{"formula": "ordered Hg0.5Zn0.5S0.5Se0.5", "sg": "#160", "case": "+3% equibiaxial strain in (0001), other strain components zero", "xc": "CHGNet 0.3.0 (machine-learned potential)", "lowest zone-center optical phonon frequency (negative if imaginary) [1/cm]": 22.05}
{"formula": "Ti4In2CN", "sg": "P-3m1", "xc": "DFT (LDA)", "remark": "doubtful: it includes the strain energy of another functional's geometry", "formation energy from the elements [eV atom⁻¹]": -1.07}
{"formula": "PbGeMoO6", "sg": "P312", "xc": "PET-MAD-S 1.6 (machine-learned potential)", "lowest zone-center optical phonon frequency (negative if imaginary) [1/cm]": -78.74}
{"formula": "Sn", "sg": "#225", "xc": "DFT-PBE", "electronic density of states at the Fermi level N(EF) [states/eV per atom]": 0.556, "avg. Fermi velocity vF [10⁵ m/s]": 14.46, "G_VRH [GPa]": 5.83, "Young's modulus E in the Hill approximation [GPa]": 16.77, "C11 [GPa]": 47.24, "C12 [GPa]": 45.42, "lab value": "Sn (I41/amd): Young's modulus = 55 GPa (polycrystal, rolled); Sn (tetragonal, I41/amd): shear modulus = 20.4 GPa (polycrystal)"}
{"formula": "ZrTa6C7", "sg": "#166", "case": "+1.5% equibiaxial strain in (0001), other strain components zero", "xc": "DFT-PBEsol", "average nearest-neighbour interatomic distance [angstrom]": 2.249, "minimum distance from C to its nearest neighbors [angstrom]": 2.238, "distance from C to its farthest first-shell neighbor [angstrom]": 2.325}
{"formula": "Lu2Hf2Ni3As8", "sg": "P-4m2", "xc": "DFT-PBE", "formation energy from the elements [eV atom⁻¹]": -0.76}
{"formula": "PbGe3", "sg": "P-6m2", "case": "on the lattice of SnGe3", "xc": "MACE-MPA-0 (machine-learned potential)", "remark": "without LO-TO splitting", "maximum zone-center phonon frequency (no LO-TO splitting) [1/cm]": 270}
{"formula": "ordered In0.5Sc0.5N", "sg": "#156", "case": "in the unit cell of InGaN2", "xc": "DFT-r2SCAN", "calculated minimum direct band gap [eV]": 2.167}
{"formula": "GeSi8C3", "sg": "#8", "xc": "AM05", "N(E) within ~0.4 eV of EF [states/eV per atom]": 0.120}
{"formula": "pentlandite Co9S8", "case": "(110)-plane biaxial strain: -0.75%", "xc": "DFT-r2SCAN", "mean atomic volume [Å3/atom]": 13.4, "lab value": "unstrained Co9S8 (Fm-3m): volume = 14.39 Å³/atom (diffraction)"}
{"formula": "InSbS3", "case": "sheet", "xc": "AM05", "ionization potential [eV]": 5.93}
{"formula": "YPaO4", "sg": "I41/amd", "case": "+3% biaxial strain in the (001) plane", "xc": "DFT-PBEsol", "lowest zone-center optical phonon frequency (negative if imaginary) [1/cm]": 124.0, "average high-frequency dielectric constant": 5.515, "n∞ (orientational average)": 2.349, "signed birefringence (nε − nω)": 0.011}
{"formula": "Ti3V5C4", "sg": "#156", "xc": "PET-OMat-S (machine-learned potential)", "lowest zone-center optical phonon frequency (negative if imaginary) [1/cm]": 21.27}
{"formula": "ordered PdCoGe0.5Si0.5", "sg": "#187", "xc": "DFT-PBEsol", "remark": "not the ground state", "mean atomic volume [Å3/atom]": 12.7}
{"formula": "LaF3", "sg": "#176", "xc": "DFT-PBE", "mean atomic volume [Å3/atom]": 16.8, "lab value": "LaF3 (P-3c1): volume = 13.69 Å³/atom (diffraction)"}
{"formula": "TlSe-type InGaSe2", "sg": "I4/mcm", "case": "+1.5% biaxial strain in the (110) plane", "xc": "DFT-HSE06", "calculated minimum direct band gap [eV]": 0.388}
{"formula": "Ru3Sb4", "sg": "C2/m", "case": "+2.25% uniaxial strain along [010]", "xc": "DFT-PBE", "calculated bandgap energy [eV]": 0.00}
{"formula": "HfWS2Se2", "sg": "#156", "xc": "r2SCAN+rVV10", "N(E) within ~0.2 eV of EF [states/eV per atom]": 0.143}
{"formula": "ZnAl2P2I2", "sg": "#5", "case": "(001)-plane biaxial strain: -2%", "xc": "DFT-PBE", "electron effective mass m* [m_0]": 0.48}
{"formula": "HfTa2C3", "sg": "#164", "xc": "DFT-PBE", "N(E) within ~0.2 eV of EF [states/eV per atom]": 0.274}
{"formula": "wurtzite ZnS", "case": "under uniaxial strain of -1.2% in the [11-20] direction", "xc": "DFT-PBEsol", "mean atomic volume [Å3/atom]": 19.2, "lab value": "unstrained ZnS (P63mc): volume = 19.81 Å³/atom (diffraction)"}
{"formula": "tetragonal CsAuCl3 perovskite", "sg": "#139", "case": "under uniaxial strain of +1.6% in the [001] direction", "xc": "DFT-PBEsol", "lattice parameter a [angstrom]": 7.311, "c-axis length [angstrom]": 11.00, "theoretical density [g/cm³]": 4.927, "average nearest-neighbour interatomic distance [angstrom]": 2.592, "minimum distance from Au to its nearest neighbors [angstrom]": 2.299, "distance from Au to its farthest first-shell neighbor [angstrom]": 2.331, "lab value": "unstrained CsAuCl3 (K7_6, I4/mmm): a = 7.51, c = 10.89 Å"}
{"formula": "SiWO5", "sg": "#107", "xc": "DFT-PBE", "theoretical density [g/cm³]": 4.595, "average nearest-neighbour interatomic distance [angstrom]": 1.727, "lattice parameter a [angstrom]": 4.951, "c-axis length [angstrom]": 8.609, "mean distance d_avg of the 5 nearest atoms from the Si site [angstrom]": 1.716}
{"formula": "CoNiCu", "sg": "I4mm", "case": "+1% uniaxial strain along [110]", "xc": "DFT-PBEsol", "net spin moment [Bohr magnetons per atom]": 0.74}
{"formula": "LiCuO2", "sg": "#12", "case": "under an applied pressure of 2.5 GPa", "xc": "DFT-PBEsol", "distance from Li to its farthest first-shell neighbor [angstrom]": 2.099, "(V − V0)/V0 [%]": -3.101}
{"formula": "2H-Ge", "xc": "DFT-PBE", "remark": "without LO-TO splitting", "maximum zone-center phonon frequency (no LO-TO splitting) [1/cm]": 277, "lab value": "highest zone-centre phonon = 299 cm⁻¹ (4-layer polytype, powder, Raman)"}
{"formula": "Zn6S2Se3Te", "sg": "#8", "case": "under uniaxial strain of -2.4% in the [010] direction", "xc": "PBE+D3(BJ)", "remark": "doubtful", "hole effective mass (harmonic mean over directions) [m_0]": 0.474}
{"formula": "CaFeSn", "sg": "#44", "xc": "DFT-PBE", "lattice parameter a [angstrom]": 4.654, "b-axis lattice constant [angstrom]": 22.39, "c-axis length [angstrom]": 7.831}
{"formula": "Pd6Ge2Si", "sg": "P-6", "case": "+1% biaxial strain in the (0001) plane", "xc": "DFT-r2SCAN", "mean atomic volume [Å3/atom]": 14.9}
{"formula": "L10 NiPt", "sg": "#123", "xc": "LDA (VWN)", "N(E) within ~0.2 eV of EF [states/eV per atom]": 1.661, "avg. Fermi velocity vF [10⁵ m/s]": 3.031, "spin polarization P close to the Fermi level [%]": -47.29, "maximum atom-resolved spin moment [μ_B]": 0.707, "lab value": "Ni0.5Pt0.5 (alloy, Fm-3m): ordered moment = 0.28 μB (for Ni, magnetic diffuse neutron scattering)"}
{"formula": "Be4SeTe3", "sg": "P-4m2", "xc": "DFT-PBEsol", "C13 [GPa]": 43.25, "C33 [GPa]": 104.5, "C44 [GPa]": 52.93, "Voigt-Reuss-Hill Poisson ratio ν_VRH": 0.226, "aggregate compressional wave velocity VP [km/s]": 4.939, "transverse wave speed cT in a polycrystalline solid [km/s]": 2.939}
{"formula": "InAlAsSb", "sg": "R3m", "case": "+6.75% shear strain between [0001] and [11-20]", "xc": "DFT-PBEsol", "remark": "doubtful", "N(E) within ~0.2 eV of EF [states/eV per atom]": 0.045}